DyNiSb [F-43m] by vdW-DF3-opt2 (remark: 4f levels left out) → calculated band-gap energy 0.29 eV [measured: band gap 0.13 eV (quoted experiment)]
tolbachite (copper(II) chloride) by GGA-PBEsol → heat of formation -0.56 eV/atom [measured: formation enthalpy -52.3 kcal/mol (298 K)]
pyrophanite (MnTiO3) [R-3] by RPBE → highest Γ phonon frequency (with NAC) 658 cm⁻¹
tetragonal pentamolybdenum trisilicide by rev-vdW-DF2 → atomic volume 14.3 Å³ per atom [measured: volume 14.17 Å³/atom (diffraction)]
K₄Si₂₃ [Pm3̄n, No. 223] by r2SCANh → atomic volume 20.1 Å³ per atom [measured: volume 20.24 Å³/atom (diffraction)]
Cs₂ZnGe₃S₈ [P2₁/c, No. 14] by r2SCAN+D3 (remark: it relaxed far from the starting structure) → unit-cell edge length a 7.263 Å, b-axis length 16.979 Å, lattice parameter c 15.250 Å, angle β between lattice vectors a and c 125.58 °
KTP-type thallium titanyl phosphate by GGA-PBE → atomic volume 14.4 Å³ per atom [measured: volume 13.72 Å³/atom (293 K, diffraction)]
gupeiite (triiron silicide) by GGA-PBE → magnetic moment per atom 1.25 μ_B/atom [measured: saturation moment per atom 1.21 μB (D0_3 (AlFe3 type), 6.5 K)]
LaSbS2Br2 [P21/c] by PBE+D3 → atomic volume 27.4 Å³ per atom [measured: volume 28.48 Å³/atom (diffraction)]
YNiGe₃ [Cmmm, No. 65] by rev-vdW-DF2 → atomic volume 17.9 Å³ per atom
LBO (lithium triborate) [Pna2₁, No. 33] by r²SCAN → unit-cell edge length a 8.381 Å, b-axis length 7.341 Å, lattice parameter c 5.184 Å [measured: a = 8.511, b = 7.411, c = 5.173 Å (298 K, diffraction, on the paper's own axes)]
cesium dihydrogen phosphate [P2₁/m, No. 11] by SCAN → unit-cell edge length a 4.901 Å, b-axis length 6.260 Å, lattice parameter c 7.904 Å, angle β between lattice vectors a and c 108.82 ° [measured: a = 7.912, b = 6.383, c = 4.882 Å (295 K, on the paper's own axes)]
orthorhombic barium orthosilicate [Pnma, No. 62], on the r2SCAN structure by G₀W₀@r2SCAN, plus r2SCAN's shift by spin-orbit coupling → calculated E_g^dir 7.47 eV
CdI2-type zirconium diselenide by revPBE+D3 → heat of formation -1.35 eV/atom
cubic germanium telluride by r2SCANh → heat of formation 0.02 eV/atom [measured: GeTe (R3m): formation enthalpy -33.5 kJ/mol]
tungsten ditelluride [Pmn2₁, No. 31] by vdW-DF3-opt2 → atomic volume 25.9 Å³ per atom
copper indium telluride [I4̄2d, No. 122] by rev-vdW-DF2 → atomic volume 30.7 Å³ per atom [measured: volume 29.33 Å³/atom (diffraction)]
pyrite-type rhodium diselenide by AM05 → magnetic moment per atom 0.00 μ_B/atom
rhombohedral Sb [R-3m] by LDA → compressional wave velocity v_p 3.65 km s⁻¹, transverse sound speed c_T 2.18 km s⁻¹, Θ_D 222 K [measured: longitudinal speed of sound 3140 m/s (rhombohedral, 293 K), transverse speed of sound 1800 m/s (295 K), Debye temperature 210 K (rhombohedral, calorimetric)]
EuCd₂P₂ [P3̄m1, No. 164] by r2SCAN0 → Eu spin moment 6.93 μB
hexagonal tungsten carbide by r2SCAN-L → atomic volume 10.5 Å³ per atom [measured: volume 10.38 Å³/atom (300 K, diffraction)]
Eu₃In₂P₄ [Pnnm, No. 58] by GGA-PBE → heat of formation -0.89 eV/atom
zircon-type yttrium chromate(V) by revTPSS → atomic volume 13.3 Å³ per atom [measured: volume 13.17 Å³/atom (diffraction)]
Eu₉MgB₂₀O₄₁S₂ [P6₃/m, No. 176] by r²SCAN → unit-cell edge length a 8.271 Å, lattice parameter c 25.019 Å